C6H7ClN2O2 (P-1) was studied in r²SCAN+rVV10, where its V/N equals 9.8 A^3/atom. In experiments on it, the volume is 10.64 Å³/atom (293 K, diffraction).
Pd3Ag4Au4 (Immm) was studied in r²SCAN, where its 4d orbital population per Pd atom (occupied states) equals 9.5, its occupied Pd 4d band center relative to the Fermi level equals -2.06 eV, its 4d orbital population per Ag atom (occupied states) equals 9.9, its occupied Ag 4d band center relative to the Fermi level equals -4.55 eV, its 5d orbital population per Au atom (occupied states) equals 9.8 and its occupied Au 5d band center relative to the Fermi level equals -4.20 eV.